Calculated properties

AlB$_{3}$As$_{4}$ [No. 44] / PBE+D3(BJ) / V/N: 19.0 Å³ per atom
zinc-blende AlP [F-43m] / optB88-vdW / V/N: 20.8 Å³ per atom
Ga6SbBi5 [Pmm2] / r²SCAN / V/N: 31.5 Å³ per atom
Zn$_{3}$Bi$_{2}$ [No. 224], under 1.5 GPa / PBEsol / V/N: 25.9 Å³ per atom
MgCuAsBr [No. 123] / PET-OMat-S (machine-learned potential) / V/N: 20.1 Å³ per atom
Co$_{3}$Ni$_{5}$Si$_{8}$ [No. 6] / GFN1-xTB (tight binding) / V/N: 13.1 Å³ per atom
AgIn [P-6m2], -2% uniaxial strain along [11-20] / LDA / V/N: 19.4 Å³ per atom
omega-titanium / PET-MAD-S 1.6 (machine-learned potential) / V/N: 17.1 Å³ per atom [measured: Ti (P63/mmc): volume 17.64 Å³/atom (diffraction)]
Co$_{2}$Pt$_{2}$SiGe [No. 187], under 4 GPa / MACE-MPA-0 (machine-learned potential) / V/N: 12.9 Å³ per atom
aluminium arsenide (AlAs) [No. 194] / LDA / V/N: 25.5 Å³ per atom [measured: AlAs (F-43m): volume 22.67 Å³/atom (diffraction)]
TaNbO4 [Pmmm] / PBEsol / V/N: 11.7 Å³ per atom
D022 NbPd$_{3}$, -2.4% biaxial strain parallel to (100) / PET-OMat-S (machine-learned potential) / V/N: 15.4 Å³ per atom [measured: unstrained NbPd3 (I4/mmm): volume 14.90 Å³/atom (diffraction)]
beta-trigermanium tetranitride [No. 176], uniaxial strain ε = +3.6% along [1$\bar{1}$00] / MACE-MPA-0+D3(BJ) (machine-learned potential) / V/N: 12.6 Å³ per atom
In$_{4}$Al$_{2}$N$_{5}$P [No. 156] / LDA / V/N: 14.9 Å³ per atom
PbSi$_{5}$C$_{5}$Sn [No. 143] / PET-OMat-S (machine-learned potential) / V/N: 13.6 Å³ per atom
ordered Ge$_{0.7}$Si$_{0.3}$ [No. 160], uniaxial strain ε = +1.5% along [0001] / PET-OMat-S (machine-learned potential) / V/N: 23.0 Å³ per atom
SrAl2ZrO6 [P4/mmm] / rigid-ion Morse (force field) / V/N: 10.2 Å³ per atom
InGaSeTe [No. 164] / r2SCAN+rVV10 / V/N: 29.9 Å³ per atom
alpha-quartz silicon(IV) oxide [No. 154], -2.4% biaxial strain parallel to (0001) / PBE / V/N: 12.9 Å³ per atom [measured: unstrained SiO2 (P3221): volume 12.58 Å³/atom (298 K, diffraction)]
Au$_{3}$InSb [No. 10] / LDA / V/N: 21.2 Å³ per atom
Ba$_{2}$PbTiO$_{6}$ [No. 123], under 8 GPa / PBE / V/N: 13.8 Å³ per atom
vacancy-ordered double perovskite cesium hexabromostannate(IV) / PBEsol / V/N: 35.1 Å³ per atom
double perovskite LiSr2ReO6 [Fm-3m] / PBEsol / V/N: 11.9 Å³ per atom
SrMnOTe [No. 63] / PBEsol / V/N: 22.4 Å³ per atom
Y$_{2}$InGaO$_{6}$ [No. 187] / PBEsol / V/N: 13.2 Å³ per atom
TaNbSb$_{2}$O$_{10}$ [No. 6] / PET-MAD-S 1.6 (machine-learned potential) / V/N: 13.7 Å³ per atom
hexagonal WO3 [P6/mmm], -1% uniaxial strain along [11-20] / MACE-MPA-0 (machine-learned potential) / V/N: 15.6 Å³ per atom [measured: unstrained WO3 (P6/mmm): volume 14.99 Å³/atom (diffraction)]
Mo$_{6}$AlPt [No. 200] / EAM (force field) / V/N: 16.2 Å³ per atom
Zn2AsBr [#160] / LDA / V/N: 23.7 Å³ per atom
rock-salt InN [Fm-3m] / PBEsol / V/N: 12.5 Å³ per atom [measured: InN (P63mc): volume 15.39 Å³/atom (diffraction)]
rock-salt TiN [Fm-3m], +1% biaxial strain in the (110) plane / PET-MAD-S 1.6 (machine-learned potential) / V/N: 9.7 Å³ per atom [measured: unstrained TiN (Fm-3m): volume 9.49 Å³/atom (diffraction)]
ordered HfSi$_{1.5}$Ge$_{2.5}$ [No. 119] / rev-vdW-DF2 / V/N: 24.8 Å³ per atom